Simulation summary

Rh5GaP (P4/mmm) | r2SCAN meta-GGA | elastic tensor component C33: 327.8 GPa | elastic tensor component C44: 95.35 GPa | Poisson's ratio ν_H in the Hill approximation: 0.335 | polycrystalline longitudinal sound velocity: 5.812 km s⁻¹ | polycrystalline transverse sound velocity: 2.892 km s⁻¹ | Debye temperature from elastic constants: 401.6 K
LiO2 (Pnnm) | RPA@r²SCAN | formation energy per atom: -0.94 eV/atom
Pb7SnSe8 (Fm-3m) | HSE06 hybrid DFT | unit-cell edge length a: 12.30 angstrom | volumetric mass density: 7.851 g cm⁻³ | nearest-neighbor distance averaged over all atoms: 3.064 angstrom | shortest center-to-vertex distance in the Se coordination polyhedron: 3.044 angstrom | maximum distance from Se to its first-shell neighbors: 3.107 angstrom
YbPt (Pm-3m) | TPSS | volume per atom: 19.4 Å³ per atom; vs experiment: YbPt (Pnma): volume 20.63 Å³/atom (diffraction)
Zr3In2 (R-3m) | r2SCAN meta-GGA | volumetric mass density: 7.435 g cm⁻³ | nearest-neighbor distance averaged over all atoms: 2.981 angstrom | unit-cell edge length a: 5.009 angstrom | unit cell dimension c: 15.52 angstrom | average first-shell bond length around the Zr site: 3.245 angstrom
Mg2SnZnO4 (P2/m), at 4 GPa | HSE06 hybrid DFT | average electron effective mass: 0.42 m_0
Na2Sb2SeS3 (R-3m) | DFT (PBEsol) (remark: doubtful) | hole effective mass (harmonic mean over directions): 0.962 m_0
AgNCO (Pm), ordered, space group Pm, 100% unlike pairs | HSE06+D3(BJ) (remark: doubtful: it includes the strain energy of another functional's geometry) | ΔE relative to the P21/m configuration: 57.55 meV/atom